Calculated properties

B2 nickel monoaluminide was studied in PW91, where its density of states N(E) averaged over approximately E<sub>F</sub> ± 0.2 eV equals 0.422 states/eV per atom and its average v<sub>F</sub> equals 7.299 10⁵ m/s.
Within PET-OMat-S (machine-learned potential), AsNPbV [P3m1] is found to have an elastic tensor component C<sub>44</sub> of 1.26 GPa and a ν (Hill average) of 0.442.
Within r²SCAN, beta-silver telluride is found to have a shortest interatomic distance involving Ag of 2.847 Å.
TiVGe4 [F222] (-1.6% biaxial strain in the (001) plane) was studied in GGA-PBEsol, where its density of states N(E) averaged over approximately E<sub>F</sub> ± 0.2 eV equals 0.389 states/eV per atom and its avg. in-plane stress (+ = tension) equals -4.396 GPa.
Within HSE06@PBE, rock salt strontium telluride (under biaxial strain of +1.5% in the (001) plane) is found to have a theoretical band gap of 2.46 eV. In experiments on unstrained SrTe (Fm-3m), the smallest direct gap is 3.6 eV (optical spectroscopy).
Within r²SCAN, ordered Ti<sub>0.5</sub>Zr<sub>0.5</sub>O<sub>2</sub> [R-3m] (under 5 GPa pressure) is found to have a theoretical minimum direct band gap of 2.232 eV. Measurements on Ti0.5Zr0.5O2 (alloy, Pbcn) at ambient pressure find a band gap of 3.65 eV (diffuse reflectance at room temperature).
Ba<sub>2</sub>O<sub>6</sub>SbSc [P4/mmm] (ordered P4/mmm structure with 67% unlike-atom pairs) was studied in MACE-MPA-0 (machine-learned potential), where its energy difference ΔE with respect to the Fm-3m ordered configuration equals 41.39 meV per atom.
Within RPBE+D3, CdGe<sub>2</sub>O<sub>6</sub>Zn [R3] (remark: doubtful) is found to have a hole effective mass m<sub>h</sub>* harmonically averaged over directions of 2.609 m_e.
SnGe2STe2 [Cm] was studied in GGA-PBE, where its volume equals 27.7 Å³/atom.
Within GGA-PBEsol, MgO<sub>3</sub>Zn<sub>2</sub> [Cm] is found to have an effective mass of electrons of 0.22 m_e.
Ba<sub>3</sub>Sn<sub>2</sub> [P4<sub>3</sub>2<sub>1</sub>2] was studied in PBE+D3(BJ), where its E<sub>form</sub> equals -0.69 eV atom⁻¹.
Nb4AlC3 [P63/mmc] (-1.5% biaxial strain in the (11-20) plane) was studied in PET-OMAD-S (machine-learned potential), where its total energy per atom referenced to zero strain equals 6.908 meV per atom and its avg. in-plane stress (+ = tension) equals -5.949 GPa.
GeSc4Te7 [P-3m1] was studied in GGA-PBEsol, where its effective mass of electrons equals 0.58 m_e.
MgMnTe<sub>2</sub> [P-4m2] was studied in GGA-PBE, where its lattice parameter a equals 4.519 Å, its unit-cell parameter c equals 6.395 Å, its density ρ equals 4.252 g/cm^3 and its mean distance to the closest neighbouring atom equals 2.747 Å.
A sheet of HfSnSe2S2 was studied in HSE06, where its theoretical minimum direct band gap equals 1.084 eV.
GeO<sub>6</sub>SrTi<sub>2</sub> [P4/mmm] was studied in GW (G0W0@PBE), where its theoretical minimum direct band gap equals 3.537 eV.